Simulation summary

crystal & space group & observed & theory & bulk modulus [GPa] \\
\hline
MgZnSe₄ & P2₁/c, no. 14 & - & r2SCAN+rVV10 & 63 \\
aluminum arsenite (AlAsO₃) & R3̄, no. 148 & - & r2SCAN & 43 \\
ScHfIrPtSb₂ & R3m, no. 160 & - & r2SCAN+rVV10 & 149 \\
Ho3Sc2Al4 & P63/mcm & - & r2SCAN & 66 \\
Sr₄Bi₂O & I4/mmm, no. 139 & - & r2SCAN & 42 \\
Cd₃MnO₄ & Pm3̄m, no. 221 & - & r2SCAN+U & 151 \\
YCu₂ScTe₄ & P2/m, no. 10 & - & r2SCAN+rVV10 & 50 \\
InAlO3 & Pnma & - & r2SCAN & 220 \\
YTaPt₂Sn₂ & I4̄2d, no. 122 & - & r2SCAN & 138 \\
Ti₄O₅N₂ & P1̄, no. 2 & - & r2SCAN & 210 \\
Y₃BiN₂ & P6₃/mmc, no. 194 & - & r2SCAN & 113 \\
ScNbMoC₃ & P3m1, no. 156 & - & PBEsol & 276 \\
Bi(IO3)(SO4) & P21/c & - & r2SCAN+rVV10 & 64 \\
MgSi11C11 & P3m1 & - & PBEsol & 204 \\
K₂Li₂Ba₄Ag₄Po₃Te₉ & Imm2, no. 44 & - & r2SCAN+rVV10 & 33 \\
La₄MgAl₂SiO₁₂ & R3̄, no. 148 & - & r2SCAN & 186 \\
FeTeSe & Pmn21 & - & r2SCAN+rVV10 & 113 \\
CdAl₄P₄S & I4̄, no. 82 & - & r2SCAN & 81 \\
VMoMn₂Si₂ & P6̄2m, no. 189 & - & r2SCAN & 165 \\
CaCuPt₂O₆ & C2/m, no. 12 & - & r2SCAN+U & 185 \\
AgSbTe2 & Fd-3m & AgSbTe2 (rocksalt (B1), disordered Ag/Sb, Fm-3m): bulk modulus 45 GPa (powder, 300 K, high-pressure X-ray diffraction) & r2SCAN & 52 \\
ZrSiO & P4/nmm, no. 129 & - & PBEsol & 186 \\
CdZnSb₄ & P2₁2₁2₁, no. 19 & - & r2SCAN & 41 \\
1T-tin(IV) selenide & - & - & r2SCAN+rVV10 & 33 \\
AlSeBr & P6₃mc, no. 186 & - & r2SCAN+rVV10 & 26 \\
InAl3SbAs3 & R3m & - & r2SCAN & 65 \\
Cs₂PbSi & I4₁cd, no. 110 & - & r2SCAN & 12 \\
Gd2S3-type yttrium(III) oxide & Pnma, no. 62 & Y2O3 (Ia-3): bulk modulus 149.5 GPa (single crystal, Brillouin scattering) & r2SCAN & 156 \\
CuAu-type MgIn & - & - & r2SCAN & 48 \\
NaErF4 & P3 & - & r2SCAN & 91 \\
Ba₆Sr₄Mg₂Ga₂OsTa₂W₃O₃₀ & Immm, no. 71 & - & r2SCAN+U & 159 \\
Fe₃AlTe₂ & P6₃/mmc, no. 194 & - & r2SCAN & 28 \\